Computed values

When Sc₂YInO₆ (space group Cm, monoclinic) is calculated with DFT (LDA), the effective mass of electrons is 0.56 m_e. We ran PET-OMat-S (machine-learned potential) on δ-Ni₂Al₃ (space group P3̄m1, trigonal) and found that its mean atomic volume is 14 Å^3/atom. When sulvanite Cu₃VS₄ is calculated with DFT-PBEsol, the calculated energy band gap is 1.0 eV. Measurements on it find a band gap of 1.3 eV (infrared absorption edge). When ZrTiN₂I₂ (space group Pmm2, orthorhombic) (uniaxial [100] strain of -1.6%) is calculated with PBE+D2, the calculated minimum direct energy gap is 0.325 eV. When RbLaAl2Ge2 (space group Pmm2) is calculated with DFT (LDA), the average DOS within approximately ±0.2 eV of the Fermi level is 0.500 states/eV per atom. When In7Te10 (space group R32) (+2.4% biaxial strain in the (11-20) plane) is calculated with PET-MAD-S 1.6 (machine-learned potential), the E(ε) − E(0) is 4.691 meV per atom and the average in-plane stress (tensile positive) is 0.792 GPa. We ran WC on PtNi₃ (space group Pmmm, orthorhombic) (+2.4% strain along [010], no Poisson relaxation) and found that its net magnetic moment μ is 0.6 μB per atom. Experiment gives unstrained Ni0.75Pt0.25 (alloy) a saturation moment per atom of 0.44 μB. When NaAuF₄ (sodium tetrafluoroaurate) (space group I4/mcm, tetragonal) ((110)-plane biaxial strain: -1%) is calculated with DFT-PBE, the E(ε) − E(0) is 0.672 meV per atom and the average in-plane stress (tensile positive) is -0.664 GPa.